DFT results

Compound; Space group; Case; Functional; Remark; Result; experiment
ordered In₀.₇₅Ga₀.₂₅Te₀.₅S₀.₅; F222, no. 22; -; r2SCAN meta-GGA; -; "a 6.963 angstrom; unit cell dimension b 11.43 angstrom; unit-cell edge length c 11.68 angstrom; crystallographic density Dx 5.239 g cm⁻³; mean NN distance 2.815 angstrom; shortest center-to-vertex distance in the Ga coordination polyhedron 3.440 angstrom"; -
LiIrSe₂; P3̄m1, no. 164; at 4 GPa; DFT (PBEsol); -; "a 3.779 angstrom; crystallographic density Dx 8.876 g cm⁻³; mean NN distance 2.532 angstrom; mean bond length between the Ir site and its 8 nearest neighbours 2.546 angstrom"; -
CuNiSbS₃; P2₁2₁2₁, no. 19; +0.5% biaxial strain in the (001) plane; r2SCAN meta-GGA; -; "a 4.924 angstrom; unit cell dimension b 7.474 angstrom; unit-cell edge length c 12.28 angstrom; crystallographic density Dx 5.001 g cm⁻³; mean NN distance 2.278 angstrom; shortest center-to-vertex distance in the Cu coordination polyhedron 2.268 angstrom"; "CuNiSbS3 (P212121): a = 4.9, b = 7.422, c = 12.508 Å (X-ray diffraction, on the paper's own axes); unstrained CuNiSbS3 (lapieite, P212121): density = 4.966 g/cm³ (calculated from X-ray cell)"
TiNb₃CrN₅; Imm2, no. 44; -; r2SCAN meta-GGA; -; "a 3.058 angstrom; unit cell dimension b 4.328 angstrom; unit-cell edge length c 15.41 angstrom; crystallographic density Dx 7.304 g cm⁻³; mean NN distance 2.137 angstrom"; -
LaAgSeSO8; P3m1; +1.2% biaxial strain in the (0001) plane; HSE06 hybrid DFT; -; "a 5.439 angstrom; unit-cell edge length c 7.584 angstrom; crystallographic density Dx 4.151 g cm⁻³; mean NN distance 1.713 angstrom; shortest center-to-vertex distance in the S coordination polyhedron 1.471 angstrom; distance from sulfur to the furthest atom in its first coordination sphere 1.472 angstrom"; -
KIBr₂; R3̄m, no. 166; -; HSE06 hybrid DFT; -; "a 5.317 angstrom; unit-cell edge length c 24.56 angstrom; crystallographic density Dx 2.700 g cm⁻³; mean NN distance 2.871 angstrom"; -
W3VS6Te2; Imm2; -; r²SCAN+D3(BJ); -; "a 3.232 angstrom; unit cell dimension b 25.93 angstrom; unit-cell edge length c 5.612 angstrom; crystallographic density Dx 7.415 g cm⁻³; mean NN distance 2.433 angstrom"; -
Ga₂InPAs₂; P3m1, no. 156; -; HSE06 hybrid DFT; -; "a 4.064 angstrom; unit-cell edge length c 19.98 angstrom; crystallographic density Dx 5.054 g cm⁻³; mean NN distance 2.452 angstrom; shortest center-to-vertex distance in the As coordination polyhedron 2.459 angstrom; distance from arsenic to the furthest atom in its first coordination sphere 2.633 angstrom"; -
Nb₃MoSe₂Te₆; P3m1, no. 156; -0.5% uniaxial strain along [1-100]; r²SCAN+rVV10; -; "a 3.579 angstrom; unit-cell edge length c 27.53 angstrom; crystallographic density Dx 7.035 g cm⁻³; mean NN distance 2.729 angstrom; shortest center-to-vertex distance in the Te coordination polyhedron 2.725 angstrom; distance from tellurium to the furthest atom in its first coordination sphere 2.788 angstrom"; -
NiO; I4/mmm, no. 139; spins parallel; rev-vdW-DF2; -; "a 2.935 angstrom; unit-cell edge length c 4.152 angstrom; crystallographic density Dx 6.937 g cm⁻³; mean NN distance 2.075 angstrom"; NiO (halite, Fm-3m): density = 6.85 g/cm³ (calculated from molar volume)
Ag₉Pt; Pmmm, no. 47; -; r2SCAN meta-GGA; doubtful: the k-mesh, or the interpolation on it, may be too coarse; "a 2.886 angstrom; unit cell dimension b 4.121 angstrom; unit-cell edge length c 14.30 angstrom"; -
ordered AgInSe₁.₂₅S₀.₇₅; P1, no. 1; +1% biaxial strain in the (001) plane; HSE06 hybrid DFT; -; "a 6.999 angstrom; unit cell dimension b 7.353 angstrom; unit-cell edge length c 8.450 angstrom; crystallographic density Dx 5.277 g cm⁻³; mean NN distance 2.543 angstrom; shortest center-to-vertex distance in the S coordination polyhedron 2.479 angstrom"; -